Simulation summary

[r2SCANh] La6Cu7GaO14 (R-3): calculated band gap = 3.29 eV
[hybrid DFT (HSE06)] NdLuO3 (Pnma) (remark: 4f levels left out): calculated band gap = 6.16 eV
[an optimally tuned hybrid with spin-orbit coupling] BaAgCuGeS4 (I-4): calculated band gap = 2.33 eV
[DFT (r2SCAN)] LiMn2Si2Te6 (R3): calculated band gap = 0.00 eV
[hybrid DFT (HSE06)] Cs2CaZrO4 (P2/c): calculated band gap = 4.00 eV
[hybrid DFT (HSE06)] Ac2MgSiN4 (I-4): calculated band gap = 3.02 eV
[r2SCAN+rVV10] PdSnTe3 (R-3m): calculated band gap = 0.00 eV
[hybrid DFT (HSE06)] Bi14SnTcAs8S12 (P3m1): calculated band gap = 0.83 eV
[hybrid DFT (HSE06)] NaCaSbO4 (Pbcn): calculated band gap = 4.44 eV
[r2SCAN+rVV10] GeNb2Te2Se2 (P21/c): calculated band gap = 0.00 eV
[HSE06+D3] KRe8Te8Se8Cl31 (P1): calculated band gap = 1.85 eV
[DFT (r2SCAN)] BaZr2Ir3PtAl2 (P4/nmm): calculated band gap = 0.00 eV
[DFT (r2SCAN)] Pr2Ti3O9 (Imma) (remark: 4f levels left out): calculated band gap = 2.66 eV
[DFT (r2SCAN)] Cd2Zn3Se3S2 (Cmc21): calculated band gap = 1.72 eV
[r2SCAN+U] Fe11V2O4(PO4)7 (P1): calculated band gap = 1.01 eV
[hybrid DFT (HSE06)] Ca4Bi2Al8Te13 (I-4): calculated band gap = 2.04 eV
[r2SCAN0] Er8AuAl7O24 (P-1) (remark: 4f levels left out): calculated band gap = 3.58 eV
[hybrid DFT (HSE06)] Ta3P (I-42m): calculated band gap = 0.00 eV
[hybrid DFT (HSE06)] Sc2W3O12 (Pbcn): calculated band gap = 5.85 eV
[GW (G0W0 from r2SCAN)] K3ScV2O8 (P-3m1): calculated band gap = 5.67 eV
[r2SCANh] Ba2V2O7 (C2/m): calculated band gap = 4.65 eV; vs experiment: Ba2V2O7 (P-1): band gap 3.09 eV (powder, UV-visible absorption edge)
[hybrid DFT (HSE06)] Ge4Te3Se (R3m): calculated band gap = 0.48 eV
[DFT (r2SCAN)] Hf3Au4Sn4 (Pmn21): calculated band gap = 0.00 eV
[an optimally tuned hybrid with spin-orbit coupling] SbB4As3O16 (I-4): calculated band gap = 7.30 eV